1. Zn2GeSiN4 (space group I-4): LDA (remark: without LO-TO splitting) highest zone-center phonon 834 cm⁻¹
2. V2SiMoC4 (space group P3m1): SCAN+rVV10 density of states within about 0.2 eV of the Fermi level 0.461 states/eV per atom
3. CuBaO4 (space group P-1): HSE06 lattice constant a 4.726 Å, lattice constant b 6.214 Å, lattice constant c 6.083 Å, density 5.054 g/cm³, mean distance to the nearest neighbour 1.754 Å
4. ordered ZnS0.2Se0.8 (space group I-4): PBEsol+D3(BJ) hole mass (harmonic mean over directions) 0.241 m_e
5. Cd2La4SrBaO10 (space group I422): r2SCAN calculated smallest direct gap 3.401 eV
6. SrHgSi (space group P63/mmc), +0.8% uniaxial strain along [0001]: SOGGA (remark: without LO-TO splitting) highest zone-center phonon 274 cm⁻¹
7. InGaAlSb3 (space group P3m1): r²SCAN0 calculated smallest direct gap 1.360 eV
8. α-mercury(II) sulfide, +0.8% (11-20) biaxial strain: r²SCAN+D4+SOC volume 24.7 Å³ per atom; vs experimental value: unstrained HgS (P3221): volume 23.55 Å³/atom (diffraction)
9. CaSrCs2I2Br4 (space group I4/mmm), lattice fixed to that of Cs2SrMnI2Br4: MACE-MPA-0 (machine-learned potential) (remark: without LO-TO splitting) highest zone-center phonon 227 cm⁻¹
10. D1a Ni4Mo: PBEsol volume 11.2 Å³ per atom; vs experimental value: volume 11.66 Å³/atom (diffraction)
11. Ta5Ru (space group Cmmm): PET-OMat-S (machine-learned potential) volume 17.4 Å³ per atom
12. Ba2RbO6At (space group R-3): PBEsol volume 18.2 Å³ per atom